Calculated properties

DFT (PBEsol) run on Ag1 Cu1 In1 (I4mm, tetragonal) finished: bulk modulus = 102 GPa
PBE0 run on wolframite-type ScTaO₄ finished: theoretical smallest direct gap = 6.481 eV
HSEsol run on Ge1 O6 Ti2 (C222, orthorhombic), on the lattice of GeHf2O6 finished: theoretical smallest direct gap = 4.459 eV
HSE06@PBE run on NaPt2S3 (R-3m) finished: theoretical smallest direct gap = 1.874 eV
TPSS run on beta-Si3N4 (P63/m), +0.5% biaxial strain in the (0001) plane finished: theoretical smallest direct gap = 4.681 eV [experimental value: unstrained Si3N4 (Fd-3m): band gap 5.05 eV]
PET-OMAD-S (machine-learned potential) run on Al4Sb3As (Amm2), +1.6% biaxial strain in the (001) plane finished: energy relative to the unstrained cell = 3.480 meV/atom, mean in-plane stress, positive in tension = 1.249 GPa
DFT (PBEsol) run on W2GeSi3 (C2/m), +1% uniaxial strain along [100] finished: lattice constant a = 9.232 Å, lattice constant b = 9.131 Å, lattice constant c = 4.574 Å, density = 10.46 g/cm³, mean distance to the nearest neighbour = 2.619 Å, shortest distance from W to its first shell of neighbours = 2.612 Å
CHGNet 0.3.0+D3(BJ) (machine-learned potential) run on W3MoS8 (P-6m2), -0.5% uniaxial strain along [1-100] finished: volume = 17.7 Å³/atom
PET-OMat-S+D3(BJ) (machine-learned potential) run on tetragonal PbTiO₃, +0.8% uniaxial strain along [110] finished: lowest optical phonon at the zone centre (negative if imaginary) = 89.39 cm⁻¹
mBJ run on Ba2 Sb2 Zn1 (Ibam, orthorhombic), -1% biaxial strain in the (001) plane finished: theoretical smallest direct gap = 0.890 eV
DFT (PBEsol) run on Fe1 Na1 O6 Y2 (R3̄, rhombohedral), +3% uniaxial strain along [0001] finished: volume = 12.0 Å³/atom
MACE-MPA-0 (machine-learned potential) run on Ba3 Ge1 Se4 (Pm3̄m, cubic) finished: volume = 34.2 Å³/atom
DFT (PBE) run on Ba2TiO4 (I4/mmm) finished: density = 5.807 g/cm³, mean distance to the nearest neighbour = 2.234 Å, lattice constant a = 4.049 Å, lattice constant c = 13.48 Å, mean distance from the Ti site to its 6 nearest neighbours = 2.014 Å [experimental value: Ba2TiO4 (P21/c): density 5.3 g/cm³ (pycnometric)]
MACE-MPA-0 (machine-learned potential) run on SrCaHfAlO6 (F-43m), -4.5% biaxial strain in the (001) plane finished: energy relative to the unstrained cell = 52.49 meV/atom, mean in-plane stress, positive in tension = -16.50 GPa
PBE+D3(BJ) run on O2 Sn1 Zn1 (P4mm, tetragonal), at 4 GPa finished: electron effective mass = 0.43 m_e
r2SCAN meta-GGA run on zinc-blende ZnS finished: theoretical smallest direct gap = 2.735 eV [experimental value: band gap 3.7 eV (zincblende, 300 K)]